Simulation summary

According to hybrid DFT (HSE06), the Y-Sc-Pt compound YScPt (space group P4/nmm) has a volume of 23 Å³ per atom.
According to DFT (LDA), Y<sub>2</sub>HfP<sub>3</sub> (yttrium hafnium phosphide) (space group I4/mmm) has a volume of 20 Å³ per atom.
According to DFT (r2SCAN), Nb3Mn2Fe (space group P4/mmm) has a volume of 14 Å³ per atom.
At the LAK level, Al$_{2}$GaInSb$_{4}$ (space group P-4m2, no. 115) (pressurized to 1 GPa) shows a volume of 32 Å³ per atom.
According to DFT (r2SCAN), Cu<sub>2</sub>InGaS<sub>4</sub> (copper indium gallium sulfide) (space group I-4) (-1.5% uniaxial strain along [110]) has a volume of 20 Å³ per atom.
According to Stillinger-Weber (force field), Hg<sub>2</sub>ZnTe<sub>3</sub> (mercury zinc telluride) (space group Imm2) has a volume of 32 Å³ per atom.
According to PET-MAD-S 1.6 (machine-learned potential), Ca<sub>2</sub>SeS<sub>2</sub> (space group C2/m) has a volume of 24 Å³ per atom.
At the PET-OMat-S (machine-learned potential) level, SnSrLi<sub>2</sub>Te<sub>2</sub>Se<sub>2</sub> (space group Fmm2) shows a volume of 29 Å³ per atom.
According to SOGGA, the Pd-Au-Al compound Pd<sub>2</sub>AuAl<sub>3</sub> (space group P4/mmm) has a volume of 15 Å³ per atom.
At the DFT-PBEsol level, BaAuAl<sub>2</sub>Ge (barium gold aluminum germanide) (space group I4mm) shows a volume of 22 Å³ per atom.
According to DFT-PBEsol, PtAs (platinum arsenide) (space group P-3m1) has a volume of 19 Å³ per atom.
At the rigid-ion Morse (force field) level, SnSiO4 (space group I41/a) shows a volume of 10 Å³ per atom.
At the DFT-PBEsol level, BaSrIn2N2 (space group Imma) shows a volume of 22 Å³ per atom.
According to DFT (r2SCAN), zirconium monogermanide (space group Fm-3m) has a volume of 20 Å³ per atom.
At the DFT (r2SCAN) level, Hf2CrIn (space group Cmmm) shows a volume of 19 Å³ per atom.
According to DFT-PBEsol, MgHg<sub>4</sub>S<sub>4</sub>Se (space group R3m) has a volume of 25 Å³ per atom.
At the PET-OMAD-S (machine-learned potential) level, Sc2InGaN4 (space group R3m) (+1.6% uniaxial strain along [0001]) shows a volume of 11 Å³ per atom.
At the PET-OMat-S (machine-learned potential) level, CuGaGe (copper gallium germanide) (space group F-43m) shows a volume of 17 Å³ per atom.
At the DFT-PBEsol level, Na<sub>2</sub>BiH (sodium bismuth hydride) (space group I4mm) shows a volume of 27 Å³ per atom.
According to AM05, AlSiCN (space group P3m1) (-2.4% uniaxial strain along [11-20]) has a volume of 10 Å³ per atom.
According to DFT-PBEsol, anti-ThCr2Si2-type BiEr<sub>2</sub>O<sub>2</sub> has a volume of 20 Å³ per atom.
According to r2SCAN+D3(BJ), BiCu<sub>2</sub>LaO<sub>2</sub>Se<sub>2</sub> (space group P4mm) (+1.5% biaxial strain in the (100) plane) has a volume of 18 Å³ per atom.
According to DFT (r2SCAN), TiCsO<sub>6</sub>I (space group P312) (-2% biaxial strain in the (0001) plane) has a volume of 17 Å³ per atom.
At the rVV10 level, zirconium triselenide (space group P2<sub>1</sub>/m) shows a volume of 25 Å³ per atom. When it is measured, the volume is 23.74 Å³/atom (diffraction).
At the DFT (LDA) level, In<sub>2</sub>NAs (space group P3m1) (+1.5% biaxial strain in the (10-10) plane) shows a volume of 21 Å³ per atom.
At the PET-OMAD-S (machine-learned potential) level, wurtzite gallium phosphide (space group P6<sub>3</sub>mc) shows a volume of 20 Å³ per atom. In the lab, GaP (F-43m) shows a volume of 20.24 Å³/atom (diffraction).
According to PBEsol+D3, Ca<sub>2</sub>LiPO (space group P4/mmm) has a volume of 17 Å³ per atom.
According to DFT (r2SCAN), NiIrGeSi (space group Pmn2<sub>1</sub>) has a volume of 14 Å³ per atom.
According to r2SCAN+SOC, the Mg-Sc-Ni compound MgScNi (space group Cmcm) has a volume of 17 Å³ per atom.
According to rMS-RPBEl, La<sub>3</sub>AgO<sub>6</sub> (lanthanum silver oxide) (space group P2/m) has a volume of 16 Å³ per atom.
At the PET-OMAD-S (machine-learned potential) level, Zn4S3Te (space group R3m) shows a volume of 21 Å³ per atom.
According to OFR2, ZrTi2O (space group Cmmm) has a volume of 15 Å³ per atom.